- Al₃CoNiRu [P4mm, No. 99], +2% (110) biaxial strain: rMS-RPBEl mean atomic volume 12.7 A^3/atom
- CN₂Re₉ [P6̄2m, No. 189]: HSE06 mean atomic volume 12.1 A^3/atom
- CuNiSb₂ [P3̄m1, No. 164], -2% (112̄0) biaxial strain: r2SCAN mean atomic volume 17.8 A^3/atom; vs measured: unstrained CuNiSb2 (P-3m1): volume = 18.26 Å³/atom (diffraction)
- NiCoGa2 [P4/mmm]: HSE06 mean atomic volume 11.8 A^3/atom
- C₄Cr [P4/mnc, No. 128]: r2SCAN mean atomic volume 9.6 A^3/atom
- MgLaNO [P4/mmm]: LAK mean atomic volume 15.7 A^3/atom
- AgNTi₂Zr [P4/mmm, No. 123], +2% strain applied along the [110] axis: LDA mean atomic volume 14.8 A^3/atom
- CdGeSe₄Zn [I4̄, No. 82]: PBEsol mean atomic volume 25.7 A^3/atom
- AlGa₂N₃ [P31m, No. 157]: PBEsol mean atomic volume 11.1 A^3/atom
- AsGa₃InSb₃ [P3m1, No. 156]: PET-MAD-S 1.6 (machine-learned potential) mean atomic volume 28.9 A^3/atom
- L12 Pt₃Zn: r2SCAN+rVV10 mean atomic volume 14.6 A^3/atom; vs measured: volume = 14.75 Å³/atom (diffraction)
- Ba2LaBiO6 [C2/m], -3% uniaxial strain along [010]: r2SCAN mean atomic volume 16.8 A^3/atom
- Co₃Fe [R3̄m, No. 166]: r2SCAN mean atomic volume 11.1 A^3/atom
- AgAl5 [P-62m]: r2SCAN mean atomic volume 16.4 A^3/atom
- Na2TeO3 [P321]: PBEsol mean atomic volume 15.4 A^3/atom; vs measured: Na2TeO3 (P21/c): volume = 14.67 Å³/atom (diffraction)
- AgGa₄InS₄Se₄ [P4̄2m, No. 111]: LDA mean atomic volume 22.9 A^3/atom